Computed values

| Compound | Symmetry | System | Method | Remark | Theoretical band gap [eV] | lab value |
|---|---|---|---|---|---|---|
| Bi2Fe3Ir3Ti6V4 | I-4m2 | - | r2SCAN meta-GGA | - | 0.00 | - |
| In2AlAs3 | Cmc21 | - | r2SCAN+rVV10 | - | 0.82 | - |
| Cd3S2Cl2 | I213 | - | HSE06 hybrid DFT | - | 3.38 | - |
| O2P2ScYZn2 | R3m | - | HSE06 hybrid DFT | - | 1.75 | - |
| LiO8Sb3 | P2_1/c | - | HSE06 hybrid DFT | - | 3.04 | - |
| Li2S2SiTe | Cmc2_1 | - | HSE06+D3 | - | 3.31 | - |
| GePd3Pt3Sb2 | P-62m | - | r2SCAN meta-GGA | - | 0.00 | - |
| Ga2AlN3 | Cmc21 | - | r2SCAN+rVV10 | - | 3.20 | Ga2AlN3 (alloy, P63mc): band gap 4.09 eV (film, photoluminescence peak) |
| AgBa32F16O48Y15 | Cm | - | HSE06 hybrid DFT | - | 3.64 | - |
| TbB3O6 | C2/c | - | HSE06 hybrid DFT | 4f levels left out | 7.55 | - |
| H4N7ORe3W | Pm | - | HSE06 hybrid DFT | - | 0.85 | - |
| InGaO3 | R-3 | - | HSE06 hybrid DFT | - | 3.46 | InGaO3 (β-Ga2O3 type, C2/m): band gap 3.3 eV (approximate) |
| FO7SbZn5 | Cm | start: HSE06 | GW (G₀W₀@HSE06) | - | 4.10 | - |
| Ca16SmCu31O64 | P-1 | - | r2SCAN+U | 4f levels left out | 0.74 | - |
| Sr16AuZr7O30(O2) | P1 | - | r2SCAN0 | - | 3.49 | - |
| F48GeMn16Sr7 | P31m | - | HSE06 hybrid DFT | - | 4.66 | - |
| zircon-type yttrium arsenate | I4_1/amd | - | HSE06 hybrid DFT | - | 6.10 | - |
| Al2O6SiZn | R3 | - | r2SCAN+U | - | 5.55 | - |
| Zr9Ta3Pd32Al14 | R3m | - | r2SCAN meta-GGA | - | 0.00 | - |
| AlC2Hf4In3 | P-6m2 | - | r2SCAN+rVV10 | - | 0.00 | - |
| N3Pa2Zr | Immm | - | r2SCAN meta-GGA | - | 0.00 | - |
| Al2Ga2GeSb2Te | P2_12_12 | - | r2SCAN+rVV10 | - | 0.80 | - |
| AsGeHf2S4 | P-3m1 | - | HSE06 hybrid DFT | - | 0.82 | - |
| Wadsley–Roth Nb9O25P | I-4 | - | r2SCAN meta-GGA | - | 2.70 | - |